With DFT-PBE, we obtain for CuPt-ordered In2PAs (ε_[0001] = -0.5%, uniaxial) (remark: without LO-TO splitting) a highest optical phonon frequency at Γ of 293 cm-1.
With r²SCAN+rVV10, we obtain for delta-TiN (under 12 GPa) (remark: without LO-TO splitting) a highest optical phonon frequency at Γ of 572 cm-1.
Experiment gives NbC (Fm-3m) a zone-centre TO phonon of 17 THz (zone-centre optical mode, TO and LO not distinguished). Calculations on rock salt NbC [Fm-3m, #225] with DFT-PBEsol (remark: without LO-TO splitting) yield a highest optical phonon frequency at Γ of 542 cm-1.
Calculations on InAlPAs [Pmm2, #25] with DFT-PBEsol (remark: without LO-TO splitting) yield a highest optical phonon frequency at Γ of 399 cm-1.
Calculations on wurtzite MgTe with DFT-PBE (remark: without LO-TO splitting) yield a highest optical phonon frequency at Γ of 254 cm-1.
With DFT-PBEsol, we obtain for Ba2ZrTiO6 [P4mm, #99] ((001) in-plane biaxial strain of +1.5%) (remark: without LO-TO splitting) a highest optical phonon frequency at Γ of 710 cm-1.
With DFT-PBEsol, we obtain for AlZrCN [P4/mmm, #123] ((001) in-plane biaxial strain of +1.5%) (remark: without LO-TO splitting) a highest optical phonon frequency at Γ of 623 cm-1.
In experiments on Li3AlH6 (R-3), the highest zone-centre phonon is 1604 cm⁻¹ (Raman). Calculations on alpha-Li3AlH6 with DFT-PBEsol (remark: without LO-TO splitting) yield a highest optical phonon frequency at Γ of 1615 cm-1.
Calculations on NbW2C3 [P63/mmc, #194] with PET-OMat-S (machine-learned potential) (remark: without LO-TO splitting) yield a highest optical phonon frequency at Γ of 715 cm-1.
Calculations on SiGe3 [P3m1, #156] with DFT-PBEsol (remark: without LO-TO splitting) yield a highest optical phonon frequency at Γ of 395 cm-1.
With DFT-PBE, we obtain for Pb2SSe [R-3m, #166] ((11-20) in-plane biaxial strain of +3%) (remark: without LO-TO splitting) a highest optical phonon frequency at Γ of 176 cm-1.
With DFT (LDA), we obtain for TiCrC2 [P4/mmm, #123] (remark: doubtful; without LO-TO splitting) a highest optical phonon frequency at Γ of 748 cm-1.
Calculations on BaSrOS [R3m] with SevenNet-l3i5+D3(BJ) (machine-learned potential) (remark: without LO-TO splitting) yield a highest optical phonon frequency at Γ of 316 cm-1.
With DFT-PBE, we obtain for LiAlO2 [Cmmm, #65] (lattice fixed to that of LiGaO2) (remark: without LO-TO splitting) a highest optical phonon frequency at Γ of 678 cm-1.
Calculations on Li2VNbO6 [R-3, #148] with DFT-PBEsol (remark: without LO-TO splitting) yield a highest optical phonon frequency at Γ of 865 cm-1.
Calculations on TiSiO4 [P63mc, #186] with DFT-PBE (remark: without LO-TO splitting) yield a highest optical phonon frequency at Γ of 1106 cm-1.
With PET-OMat-S (machine-learned potential), we obtain for Nb4VN5 [P-6m2, #187] (remark: without LO-TO splitting) a highest optical phonon frequency at Γ of 653 cm-1.
Calculations on FeSi-type RuSi ((001) in-plane biaxial strain of +3%) with PET-MAD-S 1.6 (machine-learned potential) (remark: without LO-TO splitting) yield a highest optical phonon frequency at Γ of 399 cm-1.
With SevenNet-l3i5 (machine-learned potential), we obtain for ScInTe2H2 [Pmm2, #25] (remark: doubtful: it relaxed to a cell whose proportions differ from the given one's by over 8%; without LO-TO splitting) a highest optical phonon frequency at Γ of 1575 cm-1.
Calculations on TaTiC [P-3m1, #164] with MACE-MPA-0 (machine-learned potential) (remark: without LO-TO splitting) yield a highest optical phonon frequency at Γ of 552 cm-1.
With DFT-r2SCAN, we obtain for a sheet of NiCl2 (remark: without LO-TO splitting) a highest optical phonon frequency at Γ of 289 cm-1.
Experiment gives CuInS2 (I-42d) a highest zone-centre phonon of 328 cm⁻¹ (infrared spectroscopy). With r²SCAN+D4, we obtain for CuInS2 [P63/mmc, #194] (remark: without LO-TO splitting) a highest optical phonon frequency at Γ of 449 cm-1.
Experimentally, SnO2 (P42/mnm) has a highest zone-centre phonon of 782 cm⁻¹ (rutile, single crystal, B2g). Calculations on rutile SnO2 with DFT (LDA) (remark: without LO-TO splitting) yield a highest optical phonon frequency at Γ of 757 cm-1.
With MACE-MPA-0 (machine-learned potential), we obtain for CdFe4P4S [I4/mmm, #139] (remark: without LO-TO splitting) a highest optical phonon frequency at Γ of 600 cm-1.